Computed values

NbO8Ti3 (space group Pmm2, orthorhombic) (+6.75% shear, axes [010] and [100]) was studied in PBEsol, where its E(ε) − E(0) equals 5.239 meV/atom and its shear stress component equals 1.435 GPa.
Within PET-OMAD-S (machine-learned potential), As2CdO6 (space group P-31m, trigonal) (+3% isotropic strain within the (0001) plane) is found to have an E(ε) − E(0) of 23.26 meV/atom and a mean biaxial stress (tension positive) of 10.68 GPa.
PtSeTe (space group P3m1, trigonal) was studied in LDA (VWN), where its DOS within ~0.2 eV of EF equals 0.337 states/eV per atom and its mean Fermi velocity ⟨vF⟩ equals 5.506 10⁵ m/s.
NaHSeO4 (space group P21/c) was studied in HSE06@PBE, where its calculated direct band gap equals 5.804 eV.
D019 Fe3Sn (space group P6_3/mmc, hexagonal) (+1% isotropic strain within the (0001) plane) was studied in PBE, where its DOS within ~0.2 eV of EF equals 0.605 states/eV per atom, its spin polarisation in the vicinity of the Fermi level equals -2.59 %, its maximum atom-resolved spin moment equals 2.372 Bohr magnetons, its E(ε) − E(0) equals 1.332 meV/atom and its mean biaxial stress (tension positive) equals 1.654 GPa. Experiment gives unstrained Fe3Sn (P63/mmc) an ordered moment of 2.27 μB (single crystal, for Fe, 2 K, SQUID saturation magnetisation per Fe).
L21 AlCu2Zr was studied in PBE+SOC, where its DOS within ~0.2 eV of EF equals 0.323 states/eV per atom and its mean Fermi velocity ⟨vF⟩ equals 7.008 10⁵ m/s.
Within PBEsol+D3(BJ), rock-salt NaBr (space group Fm-3m) (+1% uniaxial strain along [001]) is found to have an E(ε) − E(0) of 0.402 meV/atom and a tension-positive uniaxial stress of 0.525 GPa.
As2BiMg3P (space group P-6m2, hexagonal) was studied in PET-OMAD-S+D3(BJ) (machine-learned potential) (remark: without LO-TO splitting), where its maximum zone-center phonon frequency (no LO-TO splitting) equals 424 cm-1.
zincblende GaP (+2% isotropic strain within the (110) plane) was studied in GFN1-xTB (tight binding), where its cell volume per atom equals 23.2 Å3/atom. When unstrained GaP (F-43m) is measured, the volume is 20.24 Å³/atom (diffraction).
BaZrGe2 (space group Pmn21) was studied in MACE-MPA-0 (machine-learned potential), where its cell volume per atom equals 24.8 Å3/atom.
Within Stillinger-Weber (force field), ordered CdS0.5Se0.5 (space group Cm, monoclinic) (+1% isotropic strain within the (100) plane) is found to have an E(ε) − E(0) of 1.845 meV/atom and a mean biaxial stress (tension positive) of 1.118 GPa.
ordered Sc0.5Ga0.5N (space group C2/m, monoclinic) was studied in LDA, where its calculated direct band gap equals 1.863 eV.
CrO4Ti (space group Pmn2_1, orthorhombic) (+2.25% shear, axes [010] and [001]) was studied in r2SCAN, where its magnetic moment equals 0.33 Bohr magnetons per atom.
Within LDA, ordered Sn0.25Ge0.75Se (space group Pm, monoclinic) (+2% uniaxial deformation along [100], cell otherwise fixed) (remark: doubtful) is found to have a direction-averaged hole mass mh (harmonic mean) of 0.386 mₑ.
Within GFN1-xTB (tight binding), anatase O2Ti (+1% strain applied along the [001] axis) (remark: without LO-TO splitting) is found to have a maximum zone-center phonon frequency (no LO-TO splitting) of 539 cm-1. When unstrained O2Ti (anatase, I41/amd) is measured, the highest zone-centre phonon is 639 cm⁻¹ (powder, Raman).
Within r2SCAN, AgNaSe (space group P4/nmm, tetragonal) (-1.5% isotropic strain within the (001) plane) is found to have a calculated bandgap of 0.56 eV.
O6ReSr2W (space group Fm-3m, cubic) was studied in PBEsol, where its DOS within ~0.2 eV of EF equals 0.301 states/eV per atom.
Within PBE, CHfOSr (space group R3m, rhombohedral) (-0.8% isotropic strain within the (0001) plane) is found to have a calculated direct band gap of 0.879 eV.
Within HSE06@PBE, CsHSO4 (space group P21/c) (-2.4% uniaxial strain along [100]) is found to have a calculated bandgap of 7.60 eV.
A 2D sheet of ordered Hf0.5Zr0.5Sn2S6 (uniaxial ε = +1% along the shortest lattice translation) was studied in PBE, where its unit-cell edge length a equals 7.434 Å, its b-axis lattice constant equals 9.794 Å, its average nearest-neighbour interatomic distance equals 2.583 Å, its out-of-plane distance between the outermost atoms equals 2.961 Å, its d_min(Hf–first shell) equals 2.567 Å and its first-shell Hf bond distance (max.) equals 2.597 Å.
Within PBE, hexagonal O3W (space group P6/mmm, hexagonal) is found to have an E_form of -2.14 eV per atom. Measurements on O3W (yellow, P21/c) find a formation enthalpy of -200.8 kcal/mol (298 K).
Within PBEsol, Co2Al5 (space group P63/mmc) (+2.4% biaxial strain in the (0001) plane, other dimensions held) is found to have a DOS within ~0.4 eV of EF of 0.306 states/eV per atom and a mean biaxial stress (tension positive) of 7.117 GPa.
Within PBE+D3(BJ), 1T-VS2 (space group P-3m1) (on the lattice of TaS2) (remark: doubtful) is found to have a DOS within ~0.2 eV of EF of 0.455 states/eV per atom and a spin polarisation in the vicinity of the Fermi level of 32.92 %.
Hf2MoCN2 (space group Imm2) was studied in PET-OMat-S (machine-learned potential), where its cell volume per atom equals 11.4 Å3/atom.